{"formula": "PtPd2NiSi4", "sg": "Pm", "case": "(001) biaxial strain, ε = +1.5%", "xc": "PET-OMat-S (machine-learned potential)", "volume [A^3/atom]": 14.6}
{"formula": "ReMoSTe3", "sg": "P3m1", "xc": "PBE", "remark": "doubtful: it includes the strain energy of another functional's geometry", "formation energy from the elements [eV per atom]": -0.10}
{"formula": "TlGaTe2", "sg": "I4/mcm", "case": "[001] axis strained uniaxially by -4.5%", "xc": "LDA", "softest optical mode frequency at q = 0 (negative if unstable) [1/cm]": 23.07}
{"formula": "TiCo", "sg": "Pm-3m", "xc": "PBEsol", "remark": "not the ground state; doubtful", "spin polarisation near the Fermi level [%]": 16.32}
{"formula": "TaNbNi2Al4", "sg": "Cm", "xc": "PBEsol", "length of lattice vector a [Å]": 8.925, "cell length b [Å]": 3.764, "unit-cell parameter c [Å]": 7.571, "mass density [g/cm³]": 7.189, "mean NN distance [Å]": 2.646, "β angle of the conventional unit cell [deg]": 115.0}
{"formula": "TiPtSSe3", "sg": "P3m1", "case": "at the lattice parameters of SnPtSSe3", "xc": "PBE+D3(BJ)", "mean NN distance [Å]": 2.532, "average Ti-site bond length (6 nearest neighbors) [Å]": 2.563}
{"formula": "orthorhombic NaOH", "case": "(001) biaxial strain, ε = +3%", "xc": "PBEsol", "volume [A^3/atom]": 10.9, "experiment": "unstrained NaOH (P21/m): volume 10.98 Å³/atom (diffraction)"}
{"formula": "YLuSi2O7", "sg": "C2/c", "xc": "r2SCAN", "formation energy from the elements [eV per atom]": -3.54}